Calculated properties

* Ta₂LiKO₆ (Fm-3m, no. 225): r2SCAN+D3(BJ) V/N 12.4 Å³/atom
* BiAl₂AsTe₄ (P2/m, no. 10): BEEF-vdW enthalpy of formation -0.01 eV per atom
* ScAuCs₂H₆ (Cm, no. 8): PET-OMat-S (machine-learned potential) V/N 22.9 Å³/atom
* Ca₆Te₂S₃Se (C2, no. 5): DFT (r2SCAN) minimum optical phonon frequency ω_min at the Γ point (imaginary modes negative) 91.33 cm-1, average high-frequency dielectric constant 5.165, directionally averaged long-wavelength refractive index 2.273
* SnGeS₄ (I-4, no. 82): DFT (LDA) (remark: doubtful: it relaxed to a cell whose proportions differ from the given one's by over 8%) minimum optical phonon frequency ω_min at the Γ point (imaginary modes negative) 82.04 cm-1
* Mn₂Ti (I4/mmm, no. 139): DFT (PBEsol) N(E) within ~0.2 eV of EF 0.859 states/eV per atom, average vF 2.821 10⁵ m/s
* Ni4PdPt3 (I4/mmm): EAM (force field) (remark: without LO-TO splitting) maximum zone-center phonon frequency (no LO-TO splitting) 266 cm-1
* TaAgCl₆ (R-3, no. 148), -0.75% (0001) biaxial strain: BEEF-vdW V/N 27.0 Å³/atom
* AuAgCu₁₀ (C2/m, no. 12): optB86b-vdW N(E) within ~0.4 eV of EF 0.301 states/eV per atom
* Zn₄Li₅ (P-3m1, no. 164): DFT (r2SCAN) bulk resistivity at room temperature 11.3 μΩ-cm
* PdRhLa₂ (Amm2, no. 38): DFT (PBEsol) Poisson's ratio (Voigt–Reuss–Hill average) 0.391, speed of sound (longitudinal, polycrystalline) 3.541 km/s, aggregate shear-wave velocity VS 1.497 km/s, Debye characteristic temperature from elastic data 175.9 K
* fluorite-type SrCl2 (Fm-3m), -0.8% uniaxial strain along [110]: rVV10 computed minimum vertical band gap 5.192 eV [expt.: unstrained SrCl2 (Fm-3m): band gap 7.5 eV (Cl K and L2)]